Computed values

GeNb [P63/mmc]
functional: r2SCAN meta-GGA
formation energy: -0.1 eV/atom

Ag3Al4Zn5 [Cm]
functional: r2SCAN meta-GGA
remark: doubtful: the cell and its end members may not have kept one structure
energy of mixing from Ag2Al and Zn2Al in the Cmcm structure: -9.011 meV/atom

N4NbRuZr2 [Pmm2]
functional: WC
density of states within about 0.2 eV of the Fermi level: 0.614 states/eV per atom

FrAu3S2 [C2/m]
functional: DFT (PBEsol)
lattice constant a: 10.67 Å
lattice constant b: 6.197 Å
lattice constant c: 5.329 Å
density: 8.276 g/cm³
mean distance to the nearest neighbour: 2.557 Å
mean distance from Au to its 2 nearest neighbours: 2.318 Å

ordered Sc0.2In0.6Al0.2N [R3m]
functional: HSE06 hybrid DFT
lowest optical phonon at the zone centre (negative if imaginary): 57.77 cm⁻¹

chalcopyrite magnesium germanium arsenide, same cell size and shape as MgSiAs2
functional: PBE0@PBE
calculated smallest direct gap: 2.210 eV

Cs2CaCdBr6 [Fm-3m]
functional: HSE06 hybrid DFT
volume: 36 Å³/atom

As2SSe2 [R-3m]
functional: r2SCAN+D3(BJ)
calculated smallest direct gap: 0.625 eV

ordered CdSe0.125Te0.875 [P-42m]
functional: PET-MAD-S 1.6 (machine-learned potential)
elastic constant C44: 18.19 GPa
Poisson's ratio (Hill average): 0.355
longitudinal speed of sound in a polycrystal: 3.128 km/s
transverse speed of sound in a polycrystal: 1.484 km/s
elastic Debye temperature: 152.8 K

HfIrCu2 [P4/mmm]
functional: HSE06 hybrid DFT
remark: doubtful: it includes the strain energy of another functional's geometry
formation energy: -0.3 eV/atom

Be3CdSeTe3 [Amm2]
functional: mBEEF
mean electron effective mass: 0.21 m_e

YRhPtPd [Pmmm]
functional: r2SCAN meta-GGA
density: 12.15 g/cm³
mean distance to the nearest neighbour: 2.869 Å
lattice constant a: 4.038 Å
lattice constant b: 4.077 Å
lattice constant c: 4.094 Å
mean distance from the Y site to its 12 nearest neighbours: 2.878 Å

C3TaTi2W3 [P3m1]
functional: r2SCAN meta-GGA
density: 12.52 g/cm³
mean distance to the nearest neighbour: 2.128 Å
lattice constant a: 3.037 Å
lattice constant c: 14.35 Å
mean distance from the Ti site to its 3 nearest neighbours: 2.122 Å

Ca2O3Zn [P21/m]
functional: HSE06 hybrid DFT
calculated smallest direct gap: 4.864 eV
hole mass (harmonic mean over directions): 1.031 m_e

Sr2MgP2 [Cmc21]
functional: r2SCAN meta-GGA
hole mass (harmonic mean over directions): 0.643 m_e

Sn3Ge5 [P-4m2], +1.5% biaxial strain in the (110) plane
functional: HSE06 hybrid DFT
energy relative to the unstrained cell: 3.873 meV/atom
mean in-plane stress, positive in tension: 1.489 GPa

AlCa2Rh3 [R-3m]
functional: DFT (PBEsol)
lowest optical phonon at the zone centre (negative if imaginary): 99.10 cm⁻¹
resistivity from phonons at 300 K (in the basal plane): 31.33 μΩ cm
resistivity from phonons at 300 K (along c): 22.07 μΩ cm
electron-phonon coupling constant λ: 0.360
electrons' mean free path at 300 K: 6.899 nm

C2GeSTi4 [P-6m2], same cell size and shape as Hf4GeC2S
functional: rMS-RPBEl
calculated band gap: 0.0 eV

CaAg4P2 [Cmmm], at 10 GPa
functional: HISS
lowest optical phonon at the zone centre (negative if imaginary): 85.42 cm⁻¹

Ba4SSe3 [P4/mmm]
functional: HLE16
remark: doubtful
mean electron effective mass: 0.62 m_e

SrZnO2 (strontium zinc oxide) [R-3m], (0001) in-plane biaxial strain of +1.2%
functional: rigid-ion Morse (force field)
remark: doubtful: it relaxed to a cell whose proportions differ from the given one's by over 8%
volume: 20 Å³/atom
experiment: unstrained SrZnO2 (Pnma): volume = 13.90 Å³/atom (diffraction)

Al2CuIr [Fm-3m]
functional: optB88-vdW
formation energy: -0.6 eV/atom

AcRb2STe3Y [Pm]
functional: TM
hole mass (harmonic mean over directions): 0.465 m_e
energy of mixing from Rb2AcYTe4 and Rb2AcYS4 in the P2/m structure: 38.92 meV/atom

TlAlMo2O8 (thallium aluminum molybdate) [P-3m1]
functional: LC-ωPBE
calculated smallest direct gap: 11.25 eV

ZnTe (zinc telluride), [001]–[110] shear strain: +4.5%
functional: r2SCAN meta-GGA
energy relative to the unstrained cell: 6.165 meV/atom
shear stress: 1.505 GPa

GaLi2ScSe4 [I-4]
functional: r2SCAN+D3(BJ)-ATM
mean electron effective mass: 0.73 m_e

HfInS2 [R-3m]
functional: DFT (PBEsol)
resistivity times mean free path, ρλ (mean over directions): 17.36 10⁻¹⁶ Ω m²
resistivity times mean free path, ρλ (in the basal plane): 12.89 10⁻¹⁶ Ω m²
resistivity times mean free path, ρλ (along c): 56.69 10⁻¹⁶ Ω m²
Poisson's ratio (Hill average): 0.338

In3Ga3SeS2Te3 [P1]
functional: DFT-LDA
remark: doubtful: it relaxed to a cell whose proportions differ from the given one's by over 8%
formation energy: -0.4 eV/atom

Fe4AsP [Imma]
functional: DFT (PBEsol)
remark: not the ground state; doubtful: it relaxed to a cell whose proportions differ from the given one's by over 8%
net magnetic moment: 0.9 μB/atom

FLaTe [P63/mmc]
functional: PET-MAD-S 1.6 (machine-learned potential)
bulk modulus: 69 GPa

Cu4MoRh [F-43m]
functional: r2SCAN meta-GGA
phonon-limited resistivity at 300 K: 86 μΩ cm

ZnH4O2Br2 [C2/m]
functional: DFT (PBEsol)
lowest optical phonon at the zone centre (negative if imaginary): -71.46 cm⁻¹
mean electronic relative permittivity: 3.315
long-wavelength refractive index (mean over directions): 1.821